Calculated properties

Within PET-OMat-S+D3(BJ) (machine-learned potential), Be4HgTe5 (space group I-4m2) is found to have a volume of 24 A^3/atom.
PbGe3C2 (space group P3m1) (-1.5% (11-20) biaxial strain) was studied in DFT-PBEsol, where its volume equals 17 A^3/atom.
La4Zn4InSn3 (space group Pm) was studied in DFT-PBEsol, where its volume equals 24 A^3/atom.
Within HISS, Ca3MgGe6 (space group Pm) is found to have a volume of 26 A^3/atom.
ordered Rb2Te0.5S0.5Se2 (space group Cm) (+1.6% (100) biaxial strain) was studied in DFT-PBEsol, where its volume equals 34 A^3/atom.
Within DFT-HSE06, Ni7AuAl4 (space group Pm) is found to have a volume of 12 A^3/atom.
Measurements on BaCu4As2 (R-3m) find a volume of 18.09 Å³/atom (diffraction). Within PET-OMat-S (machine-learned potential), BaCu4As2 (space group R-3m) is found to have a volume of 18 A^3/atom.
HfOSe (space group P4/nmm) (-2.25% (110) biaxial strain) was studied in DFT-PBEsol, where its volume equals 14 A^3/atom.
Ti5Mo3 (space group P4/mmm) (-0.75% uniaxial strain along [001]) was studied in DFT-r2SCAN, where its volume equals 16 A^3/atom.
Within DFT-PBEsol, W2Cu5Pt7Ni2 (space group I-42m) is found to have a volume of 13 A^3/atom.
Within DFT-r2SCAN, NbTa5Mo6 (space group Immm) (P = 6 GPa) is found to have a volume of 16 A^3/atom.
ordered Ta0.5Nb0.5Au3Zn2 (space group P4/mmm) (P = 15 GPa) was studied in PET-OMat-S (machine-learned potential), where its volume equals 15 A^3/atom.